{"compound": "YTaO4", "space_group": "I41/amd", "measured": "YTaO4 (C2/c): highest zone-centre phonon 825 cm⁻¹ (powder, Raman at room temperature)", "method": "DFT (PBEsol)", "remark": "without LO-TO splitting", "highest zone-center phonon [cm-1]": 920}
{"compound": "carobbiite (potassium fluoride)", "measured": "highest zone-centre phonon 185.8 cm⁻¹", "method": "r2SCAN+D3(BJ)", "remark": "without LO-TO splitting", "highest zone-center phonon [cm-1]": 207}
{"compound": "B2 PdCu", "space_group": "Pm-3m", "system": "+2.4% biaxial strain in (001), no Poisson relaxation", "method": "MEAM (force field)", "remark": "without LO-TO splitting", "highest zone-center phonon [cm-1]": 155}
{"compound": "calcium zinc arsenide (CaZn2As2)", "space_group": "P-3m1", "method": "DFT (PBEsol)", "remark": "without LO-TO splitting", "highest zone-center phonon [cm-1]": 215}
{"compound": "rock-salt ScAs", "space_group": "Fm-3m", "system": "+2.4% biaxial strain in the (001) plane", "method": "r2SCAN meta-GGA", "remark": "without LO-TO splitting", "highest zone-center phonon [cm-1]": 245}
{"compound": "hafnium titanium nitride (HfTi3N2)", "space_group": "Amm2", "method": "PET-OMat-S (machine-learned potential)", "remark": "without LO-TO splitting", "highest zone-center phonon [cm-1]": 582}
{"compound": "gallium aluminum nitride (Ga2AlN3)", "space_group": "P3m1", "system": "(0001)-plane biaxial strain: -1%", "method": "DFT (PBEsol)", "remark": "without LO-TO splitting", "highest zone-center phonon [cm-1]": 755}
{"compound": "magnesium germanium nitride", "space_group": "P3m1", "method": "r2SCAN meta-GGA", "remark": "without LO-TO splitting", "highest zone-center phonon [cm-1]": 844}
{"compound": "lithium lead fluoride (LiPbF3)", "space_group": "Pm-3m", "method": "DFT (PBEsol)", "remark": "without LO-TO splitting", "highest zone-center phonon [cm-1]": 461}
{"compound": "rubidium lanthanum selenide (RbLaSe2)", "space_group": "R-3m", "method": "DFT (PBEsol)", "remark": "without LO-TO splitting", "highest zone-center phonon [cm-1]": 163}
{"compound": "zinc oxide", "space_group": "F-43m", "system": "(001)-plane biaxial strain: +2.4%", "measured": "ZnO (P63mc): highest zone-centre phonon 552 cm⁻¹ (the silent B1 mode, at 10 K, by inelastic neutron scattering, on a single crystal)", "method": "Tersoff (force field)", "remark": "without LO-TO splitting", "highest zone-center phonon [cm-1]": 708}
{"compound": "thallium cadmium chloride (Tl2CdCl4)", "space_group": "I4/mmm", "method": "DFT (PBEsol)", "remark": "without LO-TO splitting", "highest zone-center phonon [cm-1]": 265}
{"compound": "LuBS3", "space_group": "R-3c", "method": "DFT (PBEsol)", "remark": "without LO-TO splitting", "highest zone-center phonon [cm-1]": 833}
{"compound": "VMo3N4", "space_group": "P-6m2", "method": "PET-OMAD-S (machine-learned potential)", "remark": "without LO-TO splitting", "highest zone-center phonon [cm-1]": 600}
{"compound": "scandium aluminum nitride (ScAlN2)", "space_group": "P-4m2", "system": "constrained to the GaAlN2 lattice", "method": "DFT (PBEsol)", "remark": "without LO-TO splitting", "highest zone-center phonon [cm-1]": 738}
{"compound": "hcp Hf", "space_group": "P63/mmc", "method": "DFT (PBE)", "remark": "without LO-TO splitting", "highest zone-center phonon [cm-1]": 95}